First-principles data

| Formula | Space group | System | Method | Average volume per atom [Å³ per atom] | experiment |
|---|---|---|---|---|---|
| Mo2WRh5 | Amm2 | - | r2SCAN-L | 14.6 | - |
| ZrFe4Au | F-43m | - | r2SCAN+rVV10 | 14.0 | - |
| NbScGe | P4/nmm | - | TM | 18.7 | - |
| AgCu3Ba2O4 | C2/m | - | r2SCAN+rVV10 | 16.7 | - |
| Sr2P | I41/amd | - | GAM | 40.9 | - |
| Li3Cl2At | Imm2 | - | r2SCAN+SOC | 25.0 | - |
| PtTeSe4 | C2/m | - | r2SCAN+rVV10 | 24.7 | - |
| ZrSi | P21/m | - | PET-MAD-S 1.6 (machine-learned potential) | 17.7 | ZrSi (Cmcm): volume 17.49 Å³/atom (diffraction) |
| PbGeTe4 | I422 | - | HSE06 | 30.8 | - |
| Al2PAs | Pmc21 | - | r2SCAN | 21.6 | - |
| ZnHg2SeTe2 | Imm2 | -3.6% uniaxial strain along [100] | r2SCAN+D3(BJ)+SOC | 29.8 | - |
| Bi2Au3K2Cs | R-3m | - | HSE06 | 34.1 | - |
| HgLi2Cl3I | P1 | - | PET-OMat-S (machine-learned potential) | 29.3 | - |
| HgMgLi2F6 | R3 | +1% uniaxial strain along [0001] | PBEsol | 11.3 | - |
| PdIr2Si2 | P4/mbm | - | HSE06 | 13.6 | - |
| Cd2RaSb2 | P-3m1 | at 4 GPa | r2SCAN | 31.3 | - |
| AlInP2 | Cm | - | PET-OMAD-S (machine-learned potential) | 22.8 | - |
| Pd2HfMg | Fm-3m | - | SCAN+rVV10 | 16.4 | - |
| TaSi | P-6m2 | - | LDA | 15.4 | - |
| Al2AgTe3I | Cm | - | PBEsol | 32.4 | - |
| hexagonal diamond Si | P63/mmc | -1.5% biaxial strain in the (0001) plane | LDA | 19.1 | unstrained Si (Fd-3m): volume 20.02 Å³/atom (298 K, diffraction) |
| Tl2Mg6N | Fm-3m | - | PBEsol | 19.2 | - |
| Al3Ge | Pm-3m | - | vdW-DF2 | 18.8 | - |
| TaCs2OF5 | I4mm | - | r2SCAN | 21.7 | - |